Computed values

According to HSE06, the (010) surface of ZrTi2Nb6 (C2/m) (6.9 Å film) has a DOS within ~0.2 eV of EF of 0.968 states/eV per atom.
At the r2SCAN level, a Si substitutional on Al (SiAl) (next to 6 Al, 3 Mo and 3 Nb) in NbMo3Al2C2 (#156) (site fraction 1/8) shows a substitution energy of 0.42 eV.
According to rev-vdW-DF2, Sc3AuGa2 (#123) (remark: doubtful) has a DOS within ~0.2 eV of EF of 0.836 states/eV per atom.
According to HSE06+D3, a sheet of AsSe2 (#12) (2-layer) has an IP of 5.35 eV.
At the SevenNet-0 (machine-learned potential) level, Ca2Ti2SnO8 (#12) shows a bulk modulus K of 114 GPa.
According to PBEsol, the (10-10) surface plane of Ta2VFe3 (#194) (slab thickness = 8.4 Å) has a theoretical energy band gap of 0.00 eV.
According to PBEsol+DMFT, MgYCo3Cu (#160) has a largest screened d-shell local moment in the paramagnetic phase of 0.732 μ_B, an instantaneous d-shell moment (maximum over sites) of 1.544 μ_B and a mass enhancement m*/m of 2.475.
According to HISS, the (110) surface plane of TiNbMnRu (#216) (slab thickness = 8.6 Å) (remark: doubtful: a missing or small moment may come from starting with too little spin, or none) has a DOS within ~0.2 eV of EF of 0.320 states/eV per atom.
According to HSE06, the (100) surface of GaTaO4 (C2/m) (18.0 Å film) has a theoretical energy band gap of 3.28 eV. Measurements on bulk GaTaO4 (P2/c) find a band gap of 4.61 eV (powder, diffuse reflectance).
At the HSE06 level, a Nb substitutional on S (NbS) in BaMgS2O8 (#148) (site fraction 1/8) shows a substitution energy of 0.48 eV.
According to HISS, a Cl substitutional on S (ClS) in a sheet of GdSI (site fraction 1/12) has an IP of 3.87 eV.
At the r2SCAN+rVV10 level, a neutral Ga vacancy (site 3 of 4) in Ga4Al3P4As3 (Imm2) (28-atom cell) shows a theoretical largest eigenvalue gap in the neighborhood of the Fermi level of 0.868 eV and a theoretical electronic gap between occupied and empty levels of 0.000 eV.
At the PBEsol level, the (110) surface plane of MgBeSe2 (#122) (slab thickness = 8.0 Å) shows a specific surface energy of 0.52 J m-2.
According to MACE-MPA-0 (machine-learned potential), Fe2Co4Si3Ge (#25) has an enthalpy of formation of -0.31 eV per atom.
According to OFR2, a neutral Ag antisite on the Au site (AgAu) (next to 8 Ag and 4 Au) in Au3Ag2 (#83) (30-atom supercell) has a DOS within ~0.4 eV of EF of 0.259 states/eV per atom.
At the r2SCAN level, Mg5RhAg (#123) shows a cell parameter a of 4.572 Å and a c-axis length of 6.577 Å.
At the PBEsol level, a Co substitutional on Mn (CoMn) (site 2 of 2) in alpha-MnMoO4 (#12) (site fraction 1/4) (remark: not the ground state; doubtful: the cell isn't fully relaxed) shows a substitution energy of 1.76 eV.
At the mBEEF level, Mn substituting for Ir (site 1 of 2) in Ti6Ir7Al16 (Fm-3m) (1 in 7) shows a DOS within ~0.4 eV of EF of 0.508 states/eV per atom, an electron spin polarization in an energy window around EF of -16.44 %, a net spin magnetisation per cell of 3.555 μ_B and a highest spin moment of any atom of 2.631 μ_B.
According to HSE06, MoInO4 (P21/c) (remark: doubtful: differences from other cells or methods may come from unequal k-meshes, smearings or other settings) has a highest spin moment of any atom of 0.628 μ_B.
According to vdW-DF2, trigonal Li2ZrF6 (remark: doubtful: it includes the strain energy of another functional's geometry) has an enthalpy of formation of -3.75 eV per atom.
At the PBEsol level, Au2Ag3 (#43) (remark: without LO-TO splitting) shows an ω_max(Γ) of 171 cm^-1.
According to evGW@r2SCAN, a neutral Zn-on-Hg antisite (site 1 of 2) in HgZnSe2 (P1) (32-atom cell) has a theoretical largest eigenvalue gap in the neighborhood of the Fermi level of 0.754 eV and a theoretical electronic gap between occupied and empty levels of 0.754 eV.
At the PBEsol level, the (10-10) surface plane of Sc2InN (#194) (slab thickness = 11.2 Å) shows a DOS within ~0.2 eV of EF of 0.632 states/eV per atom.
At the HSE06 level, a neutral La-on-Au antisite in LaAuAl (Imm2) (24-atom cell) shows a DOS within ~0.4 eV of EF of 0.560 states/eV per atom.